Calculated properties

* tetragonal zirconium trialuminide: OFR2 lattice constant a 3.991 Å, lattice constant c 17.195 Å [experiment: a = 4.014, c = 17.32 Å (tetragonal)]
* diopside (CaMgSi2O6) in C2/c: BEEF-vdW lattice constant a 9.900 Å, lattice constant b 9.045 Å, lattice constant c 5.327 Å, cell angle β 106.18 degrees [experiment: a = 9.752, b = 8.926, c = 5.248 Å (powder XRD, on the paper's own axes)]
* NaMgF3 in Pnma: revPBE+D3 lattice constant a 5.554 Å, lattice constant b 7.741 Å, lattice constant c 5.403 Å [experiment: a = 5.481, b = 7.633, c = 5.329 Å (4 K, diffraction, on the paper's own axes)]
* P2Se5 (phosphorus pentaselenide) in P2_1/c: DFT-PBE lattice constant a 7.207 Å, lattice constant b 22.383 Å, lattice constant c 6.226 Å, cell angle β 114.49 degrees
* spinel CuRh2S4 in Fd-3m: B3LYP lattice constant a 9.978 Å [experiment: a = 9.72 Å (spinel)]
* full-Heusler Co2FeGe: DFT-r2SCAN lattice constant a 5.703 Å [experiment: a = 5.751 Å (polycrystal, XRD)]
* chalcopyrite zinc silicon phosphide: DFT-r2SCAN lattice constant a 5.378 Å, lattice constant c 10.466 Å [experiment: a = 5.4, c = 10.44 Å]
* filled skutterudite PrFe4P12: BLYP lattice constant a 7.992 Å [experiment: a = 7.812 Å (single crystal, 300 K, synchrotron X-ray azimuthal scan)]
* CaMgSi (calcium magnesium silicide) in Pnma: vdW-DF3-opt2 lattice constant a 7.402 Å, lattice constant b 4.401 Å, lattice constant c 8.247 Å [experiment: a = 7.482, b = 4.432, c = 8.313 Å (on the paper's own axes)]
* rock-salt ytterbium monoselenide in Fm-3m: AM05 lattice constant a 5.738 Å [experiment: a = 5.93 Å]
* Ce7Ni3 in P6_3mc: RPBE lattice constant a 9.731 Å, lattice constant c 6.092 Å
* layered lithium cobalt oxide in R-3m: optB86b-vdW lattice constant a 2.833 Å, lattice constant c 13.857 Å [experiment: a = 2.817, c = 14.059 Å (powder)]
* NaSmP2S6 in P2_1/c: optB88-vdW lattice constant a 11.628 Å, lattice constant b 7.332 Å, lattice constant c 11.088 Å, cell angle β 111.44 degrees
* LaCuOSe (lanthanum copper oxyselenide) in P4/nmm: SCAN lattice constant a 4.042 Å, lattice constant c 8.797 Å [experiment: a = 4.067, c = 8.797 Å (powder, X-ray diffraction)]
* rock-salt lanthanum nitride: rev-vdW-DF2 lattice constant a 5.282 Å [experiment: a = 5.3 Å (NaCl type)]
* α-uranium disilicide: PBE+D3 lattice constant a 3.857 Å, lattice constant c 14.022 Å [experiment: a = 3.922, c = 14.154 Å]